DFT results

indium(I) iodide (InI), free-standing 2D crystal / DFT-LDA / ionisation energy: 5.2 eV
face-centered cubic copper / DFT-LDA / C44: 115.0 GPa; vs experiment: C44 75.3 GPa (cubic, single crystal, 298 K, adiabatic)
nickel selenide (NiSe) in P4₂/mmc, uniaxially strained by +3% along [001] / r2SCAN meta-GGA (remark: without LO-TO splitting) / highest optical phonon frequency at Γ: 307 cm-1
WMo₂ReS₈ in Pmm2, uniaxially strained by +1.5% along [001] / PBE+D3(BJ) / atomic volume: 17 A^3/atom
Hg₆ZnS₇ in I-4m2, at 2 GPa / DFT-LDA / a-axis length: 4.016 Å / c-axis length: 40.31 Å / crystallographic density Dx: 7.626 g/cm^3 / average nearest-neighbor distance: 2.459 Å / shortest center-to-vertex distance in the Zn coordination polyhedron: 2.317 Å / maximum first-shell Zn–neighbour separation r_max: 2.317 Å
TiSnS₂Se₂, free-standing 2D crystal / GGA-PBE / density of states within about 0.2 eV of the Fermi energy: 0.170 states/eV per atom
zinc-blende InAs in F-43m / GGA-PBEsol / modulus of rigidity (Hill average): 26.54 GPa / isotropic Young's modulus in the Voigt–Reuss–Hill (VRH) scheme: 68.68 GPa / C11: 78.54 GPa / C12: 44.09 GPa / C44: 35.46 GPa / ν_VRH: 0.294; vs experiment: shear modulus 30.5 GPa (isotropic average), Young's modulus 74 GPa, C11 83.3 GPa (cubic ZnS structure), C12 45.26 GPa (zinc blende, 300 K), C44 39.6 GPa (single crystal, 300 K), Poisson's ratio 0.282 (isotropic average of measured elastic constants)
Pb₂SnTiO₆ in P4mm, +2% isotropic strain within the (001) plane / HSEsol / theoretical Eg^dir: 3.425 eV
InGa₃O₆ in Cm, (001) biaxial strain, ε∥ = +4.5%, ε⊥ = 0 / HSE06@PBE / theoretical band gap: 2.5 eV; vs experiment: (In0.25Ga0.75)2O3 (alloy): band gap 4.55 eV (film)
manganese sulfide (MnS) in R-3m, +3.6% isotropic strain within the (0001) plane / GGA-PBEsol / a-axis length: 3.708 Å / c-axis length: 8.366 Å / crystallographic density Dx: 4.351 g/cm^3 / average nearest-neighbor distance: 2.555 Å / shortest center-to-vertex distance in the S coordination polyhedron: 2.555 Å / maximum first-shell S–neighbour separation r_max: 2.555 Å; vs experiment: unstrained MnS (alabandite, Fm-3m): density 4.053 g/cm³ (calculated from cell, X-ray cell)
Sc₂InN₃ in P4/mmm / AM05 / theoretical Eg^dir: 0.240 eV
CeS in Fm-3m / GGA-PBEsol / ν_VRH: 0.268 / vL (polycrystal): 5.164 km s⁻¹ / transverse wave speed cT in a polycrystalline solid: 2.909 km s⁻¹ / Debye temperature (elastic): 344.3 K